Simulation summary

When BaBi$_{2}$S$_{4}$ (barium bismuth sulfide) in Cmcm, no. 63 is calculated with r²SCAN, the formation energy is -1.05 eV per atom.

We ran r²SCAN+D3(BJ)-ATM on calcium indium oxide in Cmcm, no. 63 and found that its static dielectric constant is 17.5.

When Ni$_{4}$Au intermetallic in R-3m, no. 166 (at a pressure of 6 GPa) is calculated with r²SCAN, the lowest optical phonon at the zone centre (negative if imaginary) is 58.35 cm⁻¹.

We ran RS-DDH on chalcostibite CuSbS2 in Pnma (-2.4% uniaxial strain along [010]) and found that its theoretical smallest direct gap is 1.658 eV. When unstrained CuSbS2 (Pnma) is measured, the smallest direct gap is 1.6 eV (300 K, optical absorption).

When 211 MAX phase vanadium aluminium carbide (-1% isotropic strain within the (10-10) plane) is calculated with optPBE-vdW, the volume is 11.9 Å³ per atom.

We ran GGA-PBEsol on isoferroplatinum (FePt$_{3}$) (remark: not the ground state) and found that its volume is 14.4 Å³ per atom. Experiment gives it a volume of 14.42 Å³/atom (diffraction).

When Al4AsSb3 in Pmm2 is calculated with LDA, the volume is 26.8 Å³ per atom.

When Mg2 S1 Se1 in I-42d, no. 122 (-2% isotropic strain within the (001) plane) is calculated with HSE06+BSE, the refractive index at 589 nm with excitons is 2.326.

We ran HISS on C1 O3 Rb1 in R-3c, no. 167 and found that its lowest optical phonon at the zone centre (negative if imaginary) is 40.37 cm⁻¹.

We ran TPSS on Pb$_{2}$VO$_{4}$ (lead vanadium oxide) in I4/mmm, no. 139 and found that its density of states within about 0.2 eV of the Fermi level is 0.275 states/eV per atom, its spin polarisation near the Fermi level is 91.72 % and its largest spin moment on one atom is 0.969 μB.

When FeBiO$_{4}$ (iron bismuth oxide) in Cmmm, no. 65 is calculated with r²SCAN, the lattice constant a is 6.630 Å, the lattice constant b is 6.787 Å, the lattice constant c is 3.228 Å, the density is 7.520 g/cm³, the mean distance to the nearest neighbour is 2.030 Å and the mean distance from Bi to its 6 nearest neighbours is 2.110 Å.

We ran HSE on ScTaP in P4/nmm and found that its theoretical band gap is 0.00 eV.

We ran GGA-PBEsol on TiZn$_{6}$Rh intermetallic in Fm-3m, no. 225 and found that its formation energy is -0.18 eV per atom.

When SrZnSi (strontium zinc silicide) in P6$_{3}$/mmc, no. 194 (keeping the BaZnSi lattice) is calculated with TM, the theoretical band gap is 0.00 eV.

When magnesium telluride in R3m, no. 160 is calculated with HSE, the volume is 33.7 Å³ per atom. Measurements on MgTe (P63mc) find a volume of 33.00 Å³/atom (diffraction).

When Hf3Te2 in I4/mmm (+1.5% uniaxial strain along [100]) is calculated with SCAN+rVV10, the volume is 24.7 Å³ per atom.

When MgFePt$_{2}$ intermetallic in P4/mmm, no. 123 (+1% isotropic strain within the (001) plane) is calculated with GGA-PBEsol, the density of states within about 0.2 eV of the Fermi level is 0.522 states/eV per atom, the mean Fermi velocity is 4.945 10⁵ m/s, the spin polarisation near the Fermi level is -48.71 %, the largest spin moment on one atom is 3.004 μB, the energy relative to the unstrained cell is 2.125 meV/atom and the mean in-plane stress, positive in tension is 2.337 GPa.

When Ca1 H1 N1 in I4mm, no. 107 is calculated with AFQMC, the cohesive energy is 3.840 eV/atom.

We ran PET-MAD-S 1.6 (machine-learned potential) on CsLiHgTe$_{2}$ (cesium lithium mercury telluride) in I-4m2, no. 119 and found that its shear modulus (Hill average) is 12.09 GPa, its Young's modulus (Hill average) is 29.99 GPa, its elastic constant C11 is 45.04 GPa, its elastic constant C12 is 3.75 GPa, its elastic constant C13 is 11.20 GPa and its elastic constant C33 is 31.46 GPa.

When Hf$_{2}$AlN MAX phase in P6$_{3}$/mmc, no. 194 is calculated with r²SCAN+rVV10, the density of states within about 0.2 eV of the Fermi level is 0.331 states/eV per atom.

When Lu2 Sb1 Te1 in C2/m, no. 12 is calculated with HSE, the theoretical band gap is 0.00 eV.

When Al3 Au2 Cu1 Hf1 Ti2 in Amm2, no. 38 is calculated with optB88-vdW, the formation energy is -0.44 eV per atom.

When Hf3ZrN in Pm-3m is calculated with r²SCAN, the formation energy is -0.77 eV per atom.

We ran SevenNet-0 (machine-learned potential) on PdAlO$_{2}$ (palladium aluminum oxide) in R-3m, no. 166 and found that its elastic constant C44 is 44.07 GPa, its Poisson's ratio (Hill average) is 0.328, its longitudinal speed of sound in a polycrystal is 6.931 km/s, its transverse speed of sound in a polycrystal is 3.508 km/s and its elastic Debye temperature is 529.8 K.